Computed values

Crystal; Space group; Case; expt.; Method; Remark; Result
tetragonal ordered Hf0.5Ti0.5O2; I41md; (110)-oriented surface, slab thickness = 7.1 Å; -; SCAN; -; IP 7.98 eV
monoclinic NaLiTi2O4; C2/m; -; -; MACE-MPA-0 (machine-learned potential); without LO-TO splitting; highest-frequency Γ mode without LO–TO splitting 558 cm⁻¹
Pd (palladium); -; neutral Pd vacancy, 27-atom cell, chemical potentials of the pure elements; Pd (Fm-3m): vacancy formation energy = 1.85 eV (by positron annihilation); MEAM (force field); -; E_f 1.52 eV
rhombohedral CuInO2 (copper indium oxide); R3m; (11-20)-oriented surface, slab thickness = 3.4 Å; -; r2SCAN meta-GGA; -; calculated minimum direct band gap 1.105 eV